Computed values

1. gallium orthophosphate (GaPO4) in I-4, no. 82, uniaxially strained by +0.5% along [110]: DFT-r2SCAN volume 15 Å³/atom; vs measured: unstrained GaPO4 (P3121): volume = 12.74 Å³/atom (293 K, diffraction)
2. As1 Cl1 Te1 in P3m1, no. 156: DFT (LDA) volume 25 Å³/atom
3. Mg3PbSe4 in Pmmm: DFT-r2SCAN volume 23 Å³/atom
4. tetragonal VIr: DFT (LDA) volume 13 Å³/atom; vs measured: volume = 14.00 Å³/atom (diffraction)
5. Bi1 Br6 K1 Na2 in R3, no. 146: r²SCAN+D3(BJ)-ATM volume 33 Å³/atom
6. Ba2 Ge1 O6 Zr1 in Fm-3m, no. 225: DFT-PBEsol volume 13 Å³/atom
7. Ga2 In3 P2 Sb3 in R3m, no. 160: SOGGA volume 28 Å³/atom
8. C1 Si5 in I-4m2, no. 119, at 10 gigapascals: DFT-r2SCAN volume 15 Å³/atom
9. molybdenum diphosphide (MoP2) in C2/m, no. 12: DFT (LDA) volume 14 Å³/atom
10. vacancy-ordered double perovskite rubidium hexachlorostannate in Fm-3m, no. 225: DFT-r2SCAN volume 29 Å³/atom; vs measured: volume = 28.94 Å³/atom (diffraction)
11. Sr4 Tl1 Zn1 in P4/mmm, no. 123: HSE12s volume 41 Å³/atom
12. C4 Hf1 Nb1 Ta2 in Pmm2, no. 25: r²SCAN-L volume 12 Å³/atom
13. wurtzite magnesium selenide, uniaxially strained by -0.75% along [11-20]: DFT (LDA) volume 25 Å³/atom
14. MoO3 in R-3c: DFT-r2SCAN volume 13 Å³/atom; vs measured: MoO3 (Pnma): volume = 12.69 Å³/atom (diffraction)
15. Al1 Bi1 Li1 O6 Sc1 in R3, no. 146: PET-OMat-S (machine-learned potential) volume 11 Å³/atom
16. Fe3 Ni5 in P2/m, no. 10: PET-OMat-S (machine-learned potential) volume 11 Å³/atom
17. TiCuAl2 in I-4m2: DFT-r2SCAN volume 15 Å³/atom
18. Cs1 Cu1 Se1 in Cmcm, no. 63: DFT-PBEsol volume 35 Å³/atom
19. TaRh2Cu in Fm-3m: DFT-r2SCAN volume 14 Å³/atom
20. Al2 As1 B2 N2 Sb1 in Cm, no. 8: HISS volume 13 Å³/atom
21. H1 K1 Rb2 Te1 in P4/mmm, no. 123, uniaxially strained by +1% along [100]: SevenNet-l3i5 (machine-learned potential) volume 36 Å³/atom
22. Al1 Ga2 O6 Sc1 in C2/m, no. 12: DFT-PBEsol volume 10 Å³/atom
23. As1 Ga1 In3 Sb3 in R3m, no. 160: DFT-r2SCAN volume 32 Å³/atom
24. Ac1 B1 Li2 S1 Se3 in Cm, no. 8: PET-OMat-S+D3(BJ) (machine-learned potential) volume 20 Å³/atom